At the PBEsol level, bismuth at the titanium position (BiTi) (5-fold site) in titanium dioxide(B) [C2/m, #12] (1 of 12 replaced) shows a substitution energy of 7.79 eV.

According to r²SCAN+D3(BJ)+SOC, a (111) slab of CSb2Ti6 [Fm-3m, #225] (4.8 Å thick film) (remark: doubtful: it includes the strain energy of another functional's geometry) has a surface energy of 1.82 J/m2.

According to r²SCAN, a neutral vacant sulfur site (VS) (site 6 of 6) in Cd4HgMgS6 [Cm, #8] (36 atoms per supercell) has a calculated widest gap near the Fermi level of 1.849 eV and a calculated gap between filled and empty levels of 1.849 eV.

At the LDA level, a neutral vacant hafnium site (VHf) (8-fold site) in Hf2Te3 [R-3, #148] (30 atoms per supercell) shows a density of states within about 0.4 eV of the Fermi level of 0.450 states/eV per atom.

At the WC level, a thin film exposing the (0001) face of In3Pt2 (≈11-Å-thick layer) shows a density of states within about 0.2 eV of the Fermi level of 0.337 states/eV per atom.

According to PBEsol+D3, the (11-20) surface of Ba2SeTe [R-3m] (4.8 Å film) (remark: doubtful: it includes the strain energy of another functional's geometry) has a surface energy of 0.61 J/m2.

According to HSEsol+SOC, the (110) surface of GeTe2 [I-42d] (12.3 Å film) has a calculated band gap of 0.00 eV. As measured, GeTe2 (phase not stated) has an optical gap of 0.84 eV (film, annealed at 60 °C, partly crystallised, Tauc plot).

According to r²SCAN, selenium at the antimony position (SeSb) (site 1 of 4) in ordered In0.75Al0.25As0.5Sb0.5 [Cm, #8] (1 of 8 replaced) (remark: doubtful) has a substitution energy of -0.35 eV.

According to r²SCAN+D3(BJ), a (100) slab of O3Sr [Aea2, #41] (11.7 Å thick film) has an ionization potential of 4.30 eV.

At the PBEsol level, mercury at the zinc position (HgZn) in ordered Cd0.5Zn0.5O [P-4m2, #115] (1 of 8 replaced) shows a substitution energy of 2.57 eV.

At the HSE06 level, palladium at the tin position (PdSn) in NiAs-type CuSn [P6_3/mmc, #194] (doped with 12.5% palladium) shows a density of states within about 0.4 eV of the Fermi level of 0.298 states/eV per atom.

According to non-SCC DFTB (tight binding), α-cristobalite silica [P4_12_12, #92] has a volume of 13.5 Å³/atom. Measurements on SiO2 (P41212) find a volume of 14.36 Å³/atom (301 K, diffraction).

According to MACE-MPA-0 (machine-learned potential), MnTiF6 (manganese hexafluorotitanate) [Fm-3m, #225] (remark: without LO-TO splitting) has a highest zone-center phonon of 629 cm-1.

At the r²SCAN level, CdSSn5Te5 [Cm, #8] (remark: doubtful: the gap is so narrow that the bands may be inverted) shows a hole mass (harmonic mean over directions) of 0.141 m_e.

At the vdW-DF level, Ga5AlAs2Sb4 [Pmm2] shows a calculated widest gap near the Fermi level of 0.259 eV and a calculated gap between filled and empty levels of 0.259 eV.

According to HSE06, a (001) slab of Cr4Ni [Fmmm, #69] (9.9 Å thick film) has a calculated band gap of 0.00 eV.